First-principles data

formula & symmetry & case & method & cell volume per atom [A^3/atom] & measured \\
\hline
hexagonal La$_{2}$O$_{3}$ & - & +2.4% (0001) biaxial strain & GGA-PBEsol & 16.2 & unstrained La2O3 (Ia-3): volume 18.62 Å³/atom (diffraction) \\
MoHfC2 & P-3m1 & - & PET-OMAD-S (machine-learned potential) & 11.5 & - \\
rock-salt CaO & Fm-3m & - & LDA & 13.1 & volume 13.94 Å³/atom (298 K, diffraction) \\
antifluorite Na$_{2}$O & - & - & GGA-PBEsol & 14.1 & volume 14.25 Å³/atom (diffraction) \\
B2 CoAl & Pm-3m & -2% uniaxial strain along [001] & r²SCAN & 11.1 & - \\
AlAs$_{2}$Ga & R$\bar{3}$m & - & LDA & 18.1 & - \\
NTiW & P4/nmm & - & GGA-PBE & 12.1 & - \\
AlGaPSb & Pmm2 & - & TPSS & 24.8 & - \\
half-Heusler PdSbSc & - & under 1.5 GPa & GGA-PBEsol & 20.5 & - \\
NaTl-type LiZn & - & - & r²SCAN & 14.2 & volume 15.14 Å³/atom (diffraction) \\
As$_{2}$OSi$_{2}$ & Cmc2$_{1}$ & - & PET-OMAD-S (machine-learned potential) & 19.6 & - \\
Ta & Im$\bar{3}$m & under 4 GPa & GGA-PBE & 18.0 & Ta (Im-3m) at ambient pressure: volume 18.01 Å³/atom (diffraction) \\
Al$_{2}$CoNi & P4/mmm & - & GGA-PBEsol & 11.5 & - \\
tetragonal PbTiO3 & P4mm & -2.4% biaxial strain in the (001) plane & PBE+U & 13.6 & unstrained PbTiO3 (P4mm): volume 12.62 Å³/atom (298 K, diffraction) \\
KPSn & P6$_{3}$/mmc & - & PET-OMAD-S (machine-learned potential) & 30.5 & - \\
RhO2 & P42/mnm & at 6 GPa & GGA-PBE & 10.4 & - \\
AgCl$_{6}$Cs$_{2}$Sb double perovskite & Fm$\bar{3}$m & - & PET-OMat-S (machine-learned potential) & 31.8 & volume 30.32 Å³/atom (213 K, diffraction) \\
As$_{4}$BGa$_{3}$ & P$\bar{4}$3m & - & PET-OMAD-S (machine-learned potential) & 20.1 & - \\
rock-salt BaTe & Fm-3m & -1% biaxial strain in the (110) plane & GGA-PBEsol & 41.4 & unstrained BaTe (Fm-3m): volume 42.62 Å³/atom (diffraction) \\
C & R-3m & at 2 GPa & optB88-vdW & 8.7 & C (Fd-3m) at ambient pressure: volume 5.67 Å³/atom (313 K, diffraction) \\
ZnTe & F-43m & at 1 GPa & GGA-PBEsol & 27.4 & ZnTe (F-43m) at ambient pressure: volume 28.22 Å³/atom (diffraction) \\
rhombohedral Bi & R$\bar{3}$m & under 4 GPa & LDA & 31.3 & Bi (R-3m) at ambient pressure: volume 35.38 Å³/atom (diffraction) \\
β-Li$_{3}$Sb & - & - & GGA-PBEsol & 17.1 & volume 17.75 Å³/atom (diffraction) \\
C$_{2}$TaTi & R3m & - & r²SCAN & 13.5 & - \\